ZnLiAl (P4mm) by PET-MAD-S 1.6 (machine-learned potential) (remark: doubtful: the cell is unstable against strain in DFT) → elastic constant C11 82.61 GPa, elastic constant C12 45.18 GPa, elastic constant C13 17.45 GPa, elastic constant C33 102.5 GPa, elastic constant C44 -14.78 GPa
LuScTi2O7 (#15) by GGA-PBE (remark: doubtful: it includes the strain energy of another functional's geometry) → energy relative to the C2 order 4.082 meV/atom
ScAlN2 (Cm), -1.5% biaxial strain in the (010) plane by WC → computed band gap 3.2 eV
ε-Ni3N, -2% biaxial strain in the (0001) plane by GGA-PBE → volume 10 Å³/atom
BaPbFe4O8 (#44) by PBE+U → magnetic moment 0.0 μB/atom
Pt4Pb3Si3 (#187) by r2SCAN+rVV10 → density of states within about 0.2 eV of the Fermi level 0.437 states/eV per atom
In2B2AsSb3 (Pmm2) by PET-OMat-S (machine-learned potential) (remark: doubtful: it relaxed to a cell whose proportions differ from the given one's by over 8%) → shear modulus (Hill average) 12.87 GPa, Young's modulus (Hill average) 35.67 GPa, Poisson's ratio (Hill average) 0.386, Vickers hardness (empirical estimate) 1.943 GPa, longitudinal speed of sound in a polycrystal 3.465 km/s, transverse speed of sound in a polycrystal 1.494 km/s
GaAl2P3 (#156), on the lattice of GaAl2As3 by LDA → lowest optical phonon at the zone centre (negative if imaginary) 89.33 cm⁻¹
Ga2AlAs3 (#119) by HSE06@PBE → computed smallest direct gap 1.321 eV
WMoS4 (#160), +3% uniaxial strain along [11-20], other dimensions held by GFN1-xTB (tight binding) (remark: doubtful: it relaxed to a cell whose proportions differ from the given one's by over 8%) → electron effective mass 0.81 m_e
rock-salt MgS, -2% biaxial strain in the (001) plane by GGA-PBEsol → volume 17 Å³/atom [expt.: unstrained MgS (Fm-3m): volume = 17.61 Å³/atom (diffraction)]
SrCaTiZrO6 (#216), on the lattice of SrCaHfZrO6 by GGA-PBE → computed smallest direct gap 2.298 eV
ZnFeCr4S8 (F-43m) by GGA-PBE (remark: not the ground state) → largest spin moment on one atom 2.973 μB
AgNi2Al (P3m1) by GGA-PBE → volume 14 Å³/atom
W4SeTe7 (#6), +4.5% biaxial strain in the (001) plane by PBE+D3(BJ) → density of states within about 0.4 eV of the Fermi level 0.352 states/eV per atom, energy relative to the unstrained cell 47.64 meV/atom, mean in-plane stress, positive in tension 6.592 GPa
YNbO4 (#4), -3% biaxial strain in the (001) plane by HSE06@PBE → computed band gap 4.7 eV [expt.: unstrained YNbO4 (C2/c): band gap = 4.1 eV (powder, absorption edge and luminescence excitation)]
ZrTiSiGe (Pmmm) by PET-MAD-S 1.6 (machine-learned potential) (remark: without LO-TO splitting) → highest zone-center phonon 362 cm-1
CuPt-ordered Ga2PAs (#160) by r2SCAN+D3(BJ) → computed band gap 1.5 eV [expt.: Ga2PAs (alloy, F-43m): band gap = 2.0 eV (300 K)]
TiReS2Se2 (P3m1), on the lattice of SnReS2Se2 by GGA-PBEsol → density of states within about 0.2 eV of the Fermi level 0.688 states/eV per atom, spin polarisation near the Fermi level 19.06 %, largest spin moment on one atom 0.178 μB
Sn4Se3S (Pm-3m) by GGA-PBEsol → volume 25 Å³/atom
orthorhombic BaTiO3, +3% uniaxial strain along [010] by PW91 → computed band gap 2.4 eV [expt.: unstrained BaTiO3 (perovskite, P4mm): band gap = 3.22 eV]
GeSiO4 (#4) by GGA-PBEsol → lowest optical phonon at the zone centre (negative if imaginary) 61.50 cm⁻¹
Fe4CoPdNi2 (#38), +1.5% biaxial strain in the (001) plane by PET-OMat-S (machine-learned potential) → energy relative to the unstrained cell 3.759 meV/atom, mean in-plane stress, positive in tension 3.314 GPa
SnGe11 (#156) by r²SCAN (remark: doubtful: it includes the strain energy of another functional's geometry) → formation energy 0.1 eV/atom